Computed values

With PBEsol+DMFT, we obtain for L21 GaFe2Ti (-0.75% biaxial strain parallel to (001)) a largest local d moment surviving at long times in the paramagnet of 0.751 μ_B, a maximum instantaneous local moment of a d shell of 1.899 μ_B and a quasi-particle mass in units of the bare band mass of 1.911.
Calculations on trigonal SnAl2CdO6 (P-3m1) (+1% biaxial strain parallel to (0001)) with MACE-MPA-0+D3(BJ) (machine-learned potential) yield an elastic strain energy of 0.872 meV/atom and a half-trace of the in-plane stress tensor (compression negative) of 1.077 GPa.
With GFN1-xTB (tight binding), we obtain for trigonal W3NbSe7Te (P3m1) a volume per atom of 18.6 Å^3/atom.
Calculations on tetragonal PdTa2Sb3 (P-4m2) with GGA-PBEsol yield a volume per atom of 19.9 Å^3/atom.
Calculations on monoclinic Co7Na4O16 (P2_1) with r²SCAN yield a modulus of rigidity (Hill average) of 38.56 GPa, a polycrystalline Young's modulus (Hill) of 104.4 GPa, a largest local spin magnetic moment μ_spin of 2.769 μ_B, a VRH Poisson's ratio of 0.354, a polycrystalline longitudinal elastic wave velocity vl of 6.274 km s⁻¹ and a transverse sound velocity vt of the polycrystalline aggregate of 2.979 km s⁻¹.
With PET-OMat-S (machine-learned potential), we obtain for cubic CuTi3 (Pm-3m) a volume per atom of 15.7 Å^3/atom. When CuTi3 (P4/mmm) is measured, the volume is 15.53 Å³/atom (diffraction).
Calculations on triclinic C9H7N3OSe (P-1) with rVV10 yield an enthalpy of formation of -0.13 eV per atom.
Calculations on orthorhombic InHf5 (Cmmm) with GGA-PBEsol yield a density of 13.16 g/cm³, a mean NN distance of 3.077 Å, a unit cell dimension a of 4.369 Å, a b of 13.43 Å, a c of 4.333 Å and an average distance from the Hf site to its 12 nearest neighbors of 3.105 Å.
With GGA-PBEsol, we obtain for orthorhombic ZnSiN2 a volume per atom of 10.3 Å^3/atom.
With MACE-MPA-0 (machine-learned potential), we obtain for monoclinic ordered Mg0.6Cd0.2Hg0.2Se0.2Te0.8 (Cm) a volume per atom of 34.2 Å^3/atom.
Calculations on cubic Ir3Cr (Pm-3m) with HSE06 (remark: doubtful) yield a computed Eg of 0.00 eV.
Calculations on orthorhombic CuSrSe2 (Cmcm) (-1.2% biaxial strain parallel to (001)) with SevenNet-l3i5 (machine-learned potential) yield a volume per atom of 26.3 Å^3/atom.
With LDA, we obtain for rhombohedral Sn2RbCsO3 (R-3m) a mh* (harmonic average over directions) of 0.231 m_0, a modulus of rigidity (Hill average) of 24.14 GPa, a polycrystalline Young's modulus (Hill) of 58.58 GPa, a C11 of 87.09 GPa and a C12 of 27.50 GPa.
Calculations on cubic Ag3SO4F (P-43m) (-3.6% biaxial strain parallel to (001)) with HSE06 yield an electron effective mass of 0.46 m_0.
Calculations on trigonal NiRh2Ru7 (P3m1) (-1.5% biaxial strain parallel to (0001)) with HSE06 yield a density of states within about 0.2 eV of the Fermi energy of 0.674 states/eV per atom, an elastic strain energy of 12.82 meV/atom and a half-trace of the in-plane stress tensor (compression negative) of -10.99 GPa.
Calculations on tetragonal Cd4BaGeSi2 (P4/mmm) with SevenNet-0 (machine-learned potential) yield a C44 of 15.58 GPa, a VRH Poisson's ratio of 0.379, a polycrystalline longitudinal elastic wave velocity vl of 3.343 km s⁻¹, a transverse sound velocity vt of the polycrystalline aggregate of 1.477 km s⁻¹ and a Debye temperature from elastic wave velocities of 171.8 K.